Crystal	Space group	System	Theory	Remark	Result	measured
Ge2Bi2Te3Se3	Cm	-	r2SCAN+D3(BJ)	-	electron effective mass 0.14 m_e	-
BaCaO2	P6_3/mmc, #194	-	LDA	-	hole mass (harmonic mean over directions) 0.776 m_e; shear modulus (Hill average) 58.45 GPa; Young's modulus (Hill average) 148.6 GPa; elastic constant C11 179.0 GPa; elastic constant C12 76.38 GPa	-
Hf2NbSe6	R-3, #148	-	r²SCAN	doubtful: it includes the strain energy of another functional's geometry	formation energy -1.3 eV/atom	-
PtN2O2	R-3m, #166	under 3 GPa	rVV10	-	volume 13 Å³/atom	-
InGaB2N4	Amm2, #38	+3.6% [010] uniaxial strain, lateral dimensions fixed	PBEsol	-	computed band gap 1.6 eV	-
cesium nitrite	Cm, #8	-	PBEsol+D3(BJ)	-	volume 22 Å³/atom	-
Sr2OTe	P4/nmm, #129	-	PBEsol	-	formation energy -2.3 eV/atom	-
Sb3AlN3P	P3m1, #156	-	SCAN+rVV10	-	formation energy 0.4 eV/atom	-
Nb4TiMo3	P4/mmm, #123	-	r²SCAN	-	computed band gap 0.0 eV	-
LiVF6	C2/m, #12	ε_[001] = +2.4%, uniaxial	v2-sregTM	-	computed band gap 3.2 eV	-
MgSiAsP	I212121	-	MS2	doubtful: it includes the strain energy of another functional's geometry	energy of mixing from MgSiP2 and MgSiAs2 in the I-42d structure 5.764 meV/atom	-
HfPd5Al	P4/mmm, #123	-	LDA	-	density of states within about 0.2 eV of the Fermi level 0.178 states/eV per atom	-
MnPt5	Cmmm, #65	-	r²SCAN	-	density of states within about 0.2 eV of the Fermi level 0.799 states/eV per atom; spin polarisation near the Fermi level 19.99 %; largest spin moment on one atom 4.163 μB	-
PdNiF6	R-3, #148	-	MACE-MPA-0 (machine-learned potential)	-	lowest optical phonon at the zone centre (negative if imaginary) 123.3 cm⁻¹	-
MgIrZn2	I-4m2, #119	-	PET-OMat-S (machine-learned potential)	-	bulk modulus 121 GPa	-
Ga9NAs8	P31m, #157	(10-10) biaxial strain, ε = +0.8%	PET-MAD-S 1.6+D3(BJ) (machine-learned potential)	-	energy relative to the unstrained cell 1.267 meV/atom; mean in-plane stress, positive in tension 1.224 GPa	-
Sc5YO9	P31m, #157	-	SevenNet-0 (machine-learned potential)	-	volume 12 Å³/atom	-
rock-salt zinc oxide	-	ε_[001] = -0.75%, uniaxial	PET-OMat-S+D3(BJ) (machine-learned potential)	-	volume 10 Å³/atom	unstrained ZnO (P63mc): volume 11.80 Å³/atom (diffraction)
Cu3Sn4	C2/m, #12	-	SG4	-	volume 19 Å³/atom	-
zinc gallium telluride	P-42m, #111	-	LDA	-	lowest optical phonon at the zone centre (negative if imaginary) 51.64 cm⁻¹	-
strontium digallide	P6/mmm, #191	-	HSE06	doubtful: it includes the strain energy of another functional's geometry	formation energy -0.5 eV/atom	-
BaLaTeS	C2/m, #12	-	optB86b-vdW	doubtful: it includes the strain energy of another functional's geometry	formation energy -2.0 eV/atom	-
KBiSTe	R3m, #160	-	PBEsol	without LO-TO splitting	highest zone-center phonon 205 cm-1	-
Mg2BrI3	Pm, #6	-	LDA	-	computed smallest direct gap 3.359 eV	-